Simulation summary

KRbSe<sub>5</sub> [Cm] was studied in hybrid DFT (HSE06), where its calculated smallest direct gap equals 1.615 eV and its hole mass (harmonic mean over directions) equals 0.451 m_e. NbPtSe2Te2 [P-3m1] was studied in DFT (LDA), where its volume equals 22.1 Å³/atom. PtTiS<sub>2</sub>Se<sub>2</sub> [P-3m1] (under biaxial strain of -0.75% in the (11-20) plane) was studied in B3LYP, where its calculated smallest direct gap equals 0.707 eV. Within EAM (force field), Ni<sub>4</sub>PtCo<sub>2</sub> [Imm2] is found to have a volume of 11.4 Å³/atom. sigma-Ta2Al [P42/mnm] (+1% uniaxial strain along [100]) was studied in DFT (r2SCAN), where its density of states within about 0.4 eV of the Fermi level equals 0.579 states/eV per atom, its energy relative to the unstrained cell equals 1.477 meV/atom and its uniaxial stress, positive in tension equals 2.852 GPa. Within DFT-PBEsol, ReNa<sub>3</sub>H<sub>6</sub> [Fm-3m] is found to have a volume of 11.6 Å³/atom. Within DFT (LDA), As2Se3 [P-3m1] is found to have a volume of 22.1 Å³/atom. In experiments on As2Se3 (P21/c), the volume is 25.62 Å³/atom (diffraction). Within hybrid DFT (HSE06), TaRh [P21/m] is found to have a calculated band gap of 0.00 eV. Experimentally, TaRh (phase not stated) has a band gap of 0 eV (a metal, no gap). Within EAM (force field), Fe3Ni2 [P4/mmm] is found to have a volume of 11.4 Å³/atom. Within DFT-PBEsol, Zr4Ag3Pd5Sn4 [P-43m] is found to have a volume of 18.1 Å³/atom. InAl3PAs3 [P3m1] was studied in DFT (r2SCAN), where its elastic Debye temperature equals 369.3 K. Within PET-MAD-S 1.6 (machine-learned potential), AlRu<sub>7</sub> [Fm-3m] is found to have a volume of 13.6 Å³/atom. Within MACE-MPA-0 (machine-learned potential), Ni7CuIn4 [P-6m2] is found to have a volume of 14.3 Å³/atom. Within DFT (r2SCAN), AlZnFe<sub>2</sub> [I4/mmm] (spin-restricted) is found to have a density of states within about 0.4 eV of the Fermi level of 1.420 states/eV per atom and an energy relative to the ferromagnetic start of 869.0 meV per Fe atom. Within r²SCAN+rVV10, anticotunnite magnesium silicide (at a pressure of 8 GPa) is found to have a density of states within about 0.4 eV of the Fermi level of 0.152 states/eV per atom. Within DFT (r2SCAN), Na3Ba3As2Bi [P-62m] (at 3 GPa) is found to have a hole mass (harmonic mean over directions) of 0.299 m_e. PuRb<sub>2</sub>O<sub>2</sub>Cl<sub>4</sub> [C2/m] was studied in mBEEF, where its largest spin moment on one atom equals 2.100 μB. LuLaP<sub>2</sub> [R-3m] was studied in TM, where its density of states within about 0.4 eV of the Fermi level equals 0.136 states/eV per atom. Within HLE17, α-tungsten hexachloride (at a pressure of 6 GPa) is found to have a mean electron mass of 1.01 m_e. Within DFT-PBEsol, Ga<sub>5</sub>Co<sub>2</sub>Sr [Immm] (remark: without LO-TO splitting) is found to have a top optical phonon of 334 cm-1. RhTa<sub>4</sub> [I4/m] (under biaxial strain of +1.5% in the (001) plane) was studied in DFT (r2SCAN), where its volume equals 17.4 Å³/atom. Within PET-OMat-S (machine-learned potential), Ru<sub>2</sub>FeNb<sub>3</sub>Ti<sub>6</sub> [Cmmm] is found to have a volume of 15.9 Å³/atom. Within DFT-PBEsol, Au4Cu3In [I4/mmm] is found to have a volume of 15.4 Å³/atom. Within DFT-PBEsol, Al<sub>2</sub>InN<sub>2</sub>P [P3m1] is found to have a volume of 15.2 Å³/atom.